First-principles data

formula & symmetry & system & functional & result & observed \\
\hline
brookite titania & Pbca, No. 61 & - & HSE06 & computed band-gap energy 3.9 eV & band gap 3.26 eV (brookite) \\
AlNiTa$_{4}$ & P4/mcc, No. 124 & (2 1 1) face, no spin & r²SCAN & surface energy σ 2.7 J/m² & - \\
In$_{2}$ZnGeP$_{4}$ & I$\bar{4}$2m, No. 121 & - & G0W0@r2SCAN (with r2SCAN's spin-orbit coupling added) & computed lowest direct energy gap at the G0W0 level including spin–orbit interaction 1.69 eV; computed difference between the direct and fundamental band gaps (G0W0+SOC) 0.00 eV & - \\
Tb2MgGa2 & P4/mbm & (201) surface & r²SCAN & workfunction 3.7 eV & - \\
MgBeSi2P4 & I-4 & - & r²SCAN & density ρ 2.36 g/cm³; energy relative to the most stable decomposition products 54 meV per atom; cohesive energy (E$_{coh}$) 3.98 eV/atom & - \\
Co$_{2}$FeMn & P4/mmm, No. 123 & - & r²SCAN & average volume per atom 11 Å^3/atom & - \\
Zn$_{2}$IrTi & Pmmn, No. 59 & - & r²SCAN & enthalpy of formation -0.5 eV/atom & - \\
Pb2Te3 & C2/c & (10-1) surface & the study of adsorption in HSE06 (starting from r2SCAN+rVV10's structures) & adsorption energy E$_{ads}$ of CO calculated with the HSE06 hybrid functional -0.03 eV & - \\
ZrSbSe & Immm & - & r²SCAN & magnetization M 0.0 Bohr magnetons per atom & - \\
Li2CaAg2 & P4/mmm & - & r²SCAN & magnetization M 0.0 Bohr magnetons per atom & - \\
Sr$_{3}$PbZr$_{4}$As$_{8}$O$_{32}$ & C2/m, No. 12 & no spin & r2SCANh & average volume per atom 15 Å^3/atom & - \\
Rh$_{3}$UB & Pm$\bar{3}$m, No. 221 & - & r²SCAN & elongation ratio of the Wulff shape 1; equilibrium morphology flatness 1; Wulff-averaged surface energy 1.959 J/m²; energy of formation for a particle 5 nanometres in size -0.462 eV/atom; sphericity of the Wulff shape 0.98 & - \\
BeTaB & P$\bar{6}$m2, No. 187 & (10$\bar{1}$1) face & the study of adsorption in BEEF-vdW (on RPBE's structures) & σ$_{BEEF}$-vdW(ΔE$_{ads}$(H)) 0.08 eV; Bayesian error estimate for the CO adsorption energy (BEEF-vdW) 0.27 eV; σ$_{BEEF}$-vdW(ΔE$_{ads}$(H) − ΔE$_{ads}$(CO)) 0.26 eV & - \\
W$_{2}$PbO$_{8}$ & P2/c, No. 13 & (0 1 0) face & r²SCAN & surface energy σ 0.5 J/m² & - \\
InTe3 & P21/m & - & HSE06 & computed band-gap energy 0.0 eV & - \\
CrV$_{8}$ & I4/mmm, No. 139 & (1 1 0) face & r²SCAN & surface energy σ 2.5 J/m² & - \\
HgZn3O4 & Pm & neutral O vacancy, O-rich & r²SCAN & E$_{form}$ 0.9 eV & - \\
Ruddlesden-Popper Ti$_{2}$Ca$_{3}$O$_{7}$ & - & - & PBE0 & computed direct band gap 4.92 eV; density ρ 3.83 g/cm³; energy relative to the most stable decomposition products 24 meV per atom & band gap 3.94 eV (single crystal, 300 K, optical absorption), density 3.75 g/cm³ (annealed at 1200 C) \\
inverse spinel dizinc stannate & P4$_{1}$22, No. 91 & - & r²SCAN & magnetization M 0.0 Bohr magnetons per atom & - \\
BaAg2HgF6 & Cmmm & - & r²SCAN & density ρ 5.91 g/cm³; energy relative to the most stable decomposition products 110 meV per atom; cohesive energy (E$_{coh}$) 3.43 eV/atom & - \\
Au$_{3}$Sr$_{2}$Ba$_{2}$ & I2$_{1}$3, No. 199 & - & r2SCAN+rVV10 & shear modulus μ 10 GPa; Young's modulus 28 GPa & - \\
ordered Mg$_{0.25}$Zn$_{0.75}$S & P$\bar{4}$3m, No. 215 & (1 1 0) face & r2SCAN+rVV10 & E$_{vac}$ − E$_{CBM}$ (semilocal DFT) 3.53 eV; semilocal IP 6.46 eV & - \\
RuO4 & C2/c & - & r2SCAN+rVV10 & magnitude of the lattice energy 63.0 kJ mol⁻¹ & - \\
barium tetragermanate (BaGe$_{4}$O$_{9}$) & P321, No. 150 & - & r2SCAN+rVV10 & density ρ 5.16 g/cm³; energy relative to the most stable decomposition products -15 meV per atom; cohesive energy (E$_{coh}$) 5.30 eV/atom & BaGe4O9 (hexagonal): density 5.09 g/cm³ \\